Task: estimate the PBEsol result for Ta3W3C5 (Cm).
Answer: formation energy from the elements -0.31 eV per atom

Q: What does r2SCANh give for SnZrO3 (P4mm)?
A: The calculated energy band gap is 2.18 eV.

Q: What does LDA give for MnP-type tungsten phosphide (Pnma, #62)?
A: The average volume per atom is 14.1 Å^3/atom.
As measured, WP (Pnma) has a volume of 14.39 Å³/atom (diffraction).

Q: What does r2SCAN give for tetragonal FePd$_{3}$ (P4/mmm, #123) (remark: not the ground state)?
A: The net magnetization is 1.02 μ_B/atom.
In the lab, FePd3 (Cu3Au type, Pm-3m) shows a saturation moment per atom of 1 μB (approximate value).

Q: What does PBE give for In2PAs (P-4m2) (-1.5% biaxial strain in the (001) plane)?
A: The strain perpendicular to the (001) plane is 1.580 %.

Q: What does PBE+D3(BJ) give for monoclinic SbTaBr$_{8}$ (P2/m, #10) (remark: without LO-TO splitting)?
A: The top zone-centre optical mode is 245 cm-1.

Q: What does LAK give for double perovskite Ba$_{2}$ScNbO$_{6}$ (Fm$\bar{3}$m, #225)?
A: The average volume per atom is 14.5 Å^3/atom.

Task: estimate the LDA result for trigonal ordered ZrS$_{1.5}$Se$_{0.5}$ (P3m1, #156).
Answer: G$_{VRH}$ 29.62 GPa, E$_{Hill}$ 72.21 GPa, elastic constant C$_{11}$ 141.3 GPa, elastic constant C$_{12}$ 28.42 GPa and elastic constant C$_{13}$ 11.08 GPa

Q: What does r2SCAN give for TaVMoO8 (P1) (P1 order with 100% unlike pairs)?
A: The ρ$_{calc}$ is 5.121 g/cm3, the mean nearest-neighbour distance is 1.765 angstrom, the lattice parameter a is 5.445 angstrom, the unit cell dimension b is 5.446 angstrom and the lattice parameter c is 10.16 angstrom.

Q: What does PBE give for hexagonal CaPbP (P$\bar{6}$m2, #187)?
A: The calculated energy band gap is 0.00 eV.

Task: estimate the revPBE result for β-Ni3Sb (Fm-3m).
Answer: average volume per atom 13.3 Å^3/atom
In the lab, Ni3Sb (Pmmn) shows a volume of 13.02 Å³/atom (diffraction).

Q: What does MACE-MPA-0 (machine-learned potential) give for Sr2CdOsO6 (Fm-3m)?
A: The minimum optical phonon frequency ω$_{min}$ at the Γ point (imaginary modes negative) is -188.8 cm-1.

Task: estimate the LDA result for cubic strontium selenide (Fm$\bar{3}$m, #225) (under +1.2% shear between [001] and [110]).
Answer: mean nearest-neighbour distance 3.067 angstrom, minimum first-shell coordination distance d$_{min}$ of Sr 3.067 angstrom and longest Sr–X distance (X = first-shell neighbor) 3.067 angstrom

Task: estimate the PBEsol result for Al2AsSb (C222).
Answer: electron effective mass 0.21 m0

Task: estimate the SCAN result for monoclinic PbGeSiO$_{6}$ (P2, #3).
Answer: formation energy from the elements -1.70 eV per atom

Q: What does HSE06+D3(BJ) give for rhombohedral CdHgSeTe (R3m, #160) (+3% equibiaxial strain in (0001), other strain components zero)?
A: The calculated energy band gap is 0.23 eV.

Q: What does PBEsol give for fluorite-type PtSn2 (Fm-3m)?
A: The elastic constant C$_{44}$ is 23.70 GPa.

Q: What does TPSS give for monoclinic Hf$_{2}$CN (C2/m, #12)?
A: The DOS near E$_{F}$ (about ±0.2 eV) is 0.223 states/eV per atom.

Q: What does PBE0@PBE give for hexagonal Ba$_{3}$GaPO$_{7}$ (P6$_{3}$mc, #186)?
A: The calculated lowest direct bandgap is 5.663 eV.

Q: What does PBE+D3(BJ) give for orthorhombic ordered W$_{0.75}$Mo$_{0.25}$S$_{2}$ (Pmm2, #25) ((010) in-plane biaxial strain of -2.4%)?
A: The longest Mo–X distance (X = first-shell neighbor) is 2.390 angstrom and the strain perpendicular to the (010) plane is 0.817 %.

Q: What does HSE06@PBE give for rutile germanium dioxide (P4$_{2}$/mnm, #136)?
A: The calculated lowest direct bandgap is 3.315 eV.
In experiments on GeO2 (P42/mnm), the band gap is 4.6 eV (rutile, single crystal, spectroscopic ellipsometry).

Task: estimate the PET-OMat-S (machine-learned potential) result for TaMnGe4 (C2/m).
Answer: average volume per atom 15.4 Å^3/atom

Task: estimate the PBEsol result for monoclinic Ru$_{3}$Ir$_{2}$Co (C2/m, #12) ((100) in-plane biaxial strain of -1%).
Answer: average volume per atom 12.9 Å^3/atom

Task: estimate the LDA result for monoclinic Ni$_{4}$PtGe$_{3}$ (Pm, #6) (lattice parameters set to Ni$_{4}$SiGe$_{3}$ values).
Answer: DOS near E$_{F}$ (about ±0.2 eV) 0.570 states/eV per atom